Calculations on MnP-type NiSi in Pnma (-0.8% biaxial strain in the (001) plane) with LDA yield a calculated band-gap energy of 0.00 eV. When unstrained NiSi (Pnma) is measured, the band gap is 0 eV (metallic, no gap).
With MACE-MPA-0+D3(BJ) (machine-learned potential), we obtain for InGaMgO₄ in Imma, no. 74 a Hill-averaged shear modulus G_H of 67.62 GPa and a VRH Young's modulus of 176.8 GPa.
Calculations on orthorhombic Ag₂SO₄ in Fddd, no. 70 with r²SCAN yield an electron band mass of 0.47 m_e.
Calculations on Ag3Zn in Pm-3m (on the lattice of Hg3Zn) with PBE+SOC yield a near-Fermi-level density of states (DOS, window half-width ≈ 0.2 eV) of 0.347 states/eV per atom.
With HSE06@PBE, we obtain for GeSi5N8 in I-4 a calculated band-gap energy of 5.17 eV.
Calculations on elpasolite InNaCs₂Cl₆ ((001) in-plane biaxial strain of -0.8%) with PBEsol yield a calculated band-gap energy of 3.10 eV. Experiment gives unstrained InNaCs2Cl6 (Fm-3m) an optical gap of 4.9 eV (powder, UV-vis absorption).
With PET-OMAD-S (machine-learned potential), we obtain for Zr₂HfN₃ in P6̄m2, no. 187 (remark: without LO-TO splitting) a top zone-centre optical mode of 635 cm⁻¹.
With LAK, we obtain for PtPdSi in F-43m a near-Fermi-level density of states (DOS, window half-width ≈ 0.2 eV) of 0.450 states/eV per atom and an avg. Fermi velocity v_F of 6.865 10⁵ m/s.
With LDA, we obtain for Ni₂PdRuGe₄ in Pm, no. 6 ((100) in-plane biaxial strain of +1.5%) a near-Fermi-level density of states (DOS, window half-width ≈ 0.2 eV) of 0.418 states/eV per atom.
With PBEsol, we obtain for Ca2HfZrO6 in P4/mmm (at 10 GPa) a unit-cell parameter a of 5.667 Å, a lattice parameter c of 4.007 Å, a density of 5.752 g/cm3, a mean nearest-neighbour (NN) spacing of 2.165 Å and an average Ca-site bond length (12 nearest neighbors) of 2.834 Å.
Calculations on CrCuOS in Pm, no. 6 with PBE yield a total magnetic moment per atom of 0.00 μB per atom.
Calculations on perovskite MnTlF₃ with PBEsol (remark: not the ground state) yield a volume of 15.2 Å³/atom.
With PBEsol+D3(BJ), we obtain for Ga₂PAs in P3m1, no. 156 an elastic constant C33 of 175.1 GPa, an elastic constant C44 of 36.92 GPa, a VRH Poisson's ratio of 0.255, an empirical Vickers hardness estimate of 7.022 GPa, a longitudinal sound velocity v_l (polycrystalline) of 5.414 km/s and a transverse acoustic velocity v_T in polycrystalline form of 3.106 km/s.
With optB86b-vdW+U, we obtain for Cr₂NaKSe₄ in C2/m, no. 12 (ferromagnetic (010) planes stacked antiferromagnetically) a total magnetic moment per atom of 0.00 μB per atom.
Calculations on Cd2PCl in P3m1 with r²SCAN (remark: doubtful) yield a volume of 28.0 Å³/atom.
With r²SCAN, we obtain for Lu6GaAlC2 in P4/mmm (remark: doubtful) a near-Fermi-level density of states (DOS, window half-width ≈ 0.2 eV) of 0.106 states/eV per atom.
With WC, we obtain for FeBi₂LaO₆ in R3, no. 146 (under 20 GPa) a largest atomic spin magnetic moment of 3.659 Bohr magnetons.
Calculations on SnCdTe2 in R3m (+3% shear strain between [1-100] and [11-20]) with optB88-vdW yield a calculated band-gap energy of 0.40 eV.
Calculations on ZrSiC2 in P63mc with PBEsol yield an electron band mass of 0.46 m_e.
With LDA, we obtain for layered LiCoO2 in R-3m a calculated band-gap energy of 0.98 eV.
With PBEsol, we obtain for an atomically thin sheet of Sb₄Se₃Te₃ an ionisation energy of 5.17 eV.
With rigid-ion Morse (force field), we obtain for NiCr2O4 in Fd-3m (+4.5% biaxial strain in the (001) plane) a strain energy E_s of 27.74 meV/atom and an average in-plane stress (tensile positive) of 9.042 GPa.
Calculations on ScBi2FeO6 in R3 (+1.5% biaxial strain in the (0001) plane) with PBEsol (remark: not the ground state) yield a unit-cell parameter a of 5.725 Å, a lattice parameter c of 13.90 Å, a density of 7.758 g/cm3, a mean nearest-neighbour (NN) spacing of 2.063 Å, a shortest O–neighbor distance in the first coordination shell of 1.963 Å and a largest O–ligand distance in the first coordination shell of 2.538 Å.
Calculations on Ag12Sn3Sb in Pmm2 with PBEsol yield a near-Fermi-level density of states (DOS, window half-width ≈ 0.4 eV) of 0.259 states/eV per atom.
With MACE-MPA-0 (machine-learned potential), we obtain for WNiPb₂O₆ in Fm3̄m, no. 225 a volume of 13.1 Å³/atom.
Calculations on NbTaLi₂O₆ in R3, no. 146 with LDA yield a hole effective mass (harmonic mean over directions) of 4.292 m_e.
With MACE-MPA-0 (machine-learned potential), we obtain for TaAlO₄ in P1̄, no. 2 (ordering with P1̄ symmetry, 53% of pairs unlike) a volume of 12.2 Å³/atom. In experiments on TaAlO4 (C2/m), the volume is 11.73 Å³/atom (diffraction).
Calculations on Pt₂CoFe₉ in P2/m, no. 10 ([001], [010] shear strain component = +2.4%) with PBEsol yield a mean nearest-neighbour (NN) spacing of 2.451 Å, a shortest Fe–neighbor distance in the first coordination shell of 2.396 Å and a largest Fe–ligand distance in the first coordination shell of 3.177 Å.
With MACE-MPA-0 (machine-learned potential), we obtain for Sc₁₀Ge₃Si₃ in P6̄2m, no. 189 (remark: without LO-TO splitting) a top zone-centre optical mode of 297 cm⁻¹.
With r2SCAN+rVV10, we obtain for B2 PtSc in Pm3̄m, no. 221 a near-Fermi-level density of states (DOS, window half-width ≈ 0.2 eV) of 0.547 states/eV per atom and an avg. Fermi velocity v_F of 7.738 10⁵ m/s.
Calculations on Mg₂AsCl in P3m1, no. 156 ((0001) in-plane biaxial strain of +1.2%) with PBEsol (remark: without LO-TO splitting) yield a top zone-centre optical mode of 329 cm⁻¹.
Calculations on Zn₄S₃Se in P3m1, no. 156 ((0001) plane strained biaxially by +2%, remaining dimensions unchanged) with PBE yield a calculated band-gap energy of 1.33 eV.